First-principles data

When TiMoSi4 (F222) is calculated with optB88-vdW, the volume per atom is 14.2 Å3/atom. We ran PBE+D3(BJ) on MgZnCl4 (P2/m, monoclinic) and found that its a-axis lattice constant is 5.813 angstrom, its b is 3.581 angstrom and its lattice parameter c is 6.198 angstrom. We ran GGA-PBEsol on the (010) surface of Mn2PAs (Pmc21, orthorhombic) (d_slab = 11.8 Å) and found that its density of states N(E) averaged over approximately E_F ± 0.2 eV is 0.613 states/eV per atom, its spin polarization near E_F is -6.11 % and its largest local magnetic moment (spin contribution) is 2.792 μB. We ran GGA-PBEsol on hcp Mg (P63/mmc) and found that its a-axis lattice constant is 3.169 angstrom and its lattice parameter c is 5.171 angstrom. In experiments on Mg (P63/mmc), a = 3.2, c = 5.2 Å. When karrooite (magnesium dititanate) (Cmcm, orthorhombic) is calculated with GGA-PBE, the volume per atom is 11.6 Å3/atom. Experiment gives it a volume of 11.37 Å³/atom (diffraction). We ran GGA-PBEsol on a neutral Ge vacancy defect (next to 1 Si and 3 Sn) in SnSi2Ge3 (P3m1, trigonal) (24-atom host supercell) and found that its average displacement of first-nearest-neighbor atoms away from the defect site is -0.365 angstrom and its greatest distance moved by any host atom is 0.415 angstrom. We ran r²SCAN on the (100) surface of Ti4NbN5 (I4/m, tetragonal) (d_slab = 10.2 Å) and found that its density of states N(E) averaged over approximately E_F ± 0.2 eV is 0.412 states/eV per atom. We ran GGA-PBEsol on InGa2AlO6 (R3, rhombohedral) and found that its energy of mixing ΔE_mix (reference states: Ga3AlO6 and In3AlO6, both in space group R3) is 16.42 meV atom⁻¹.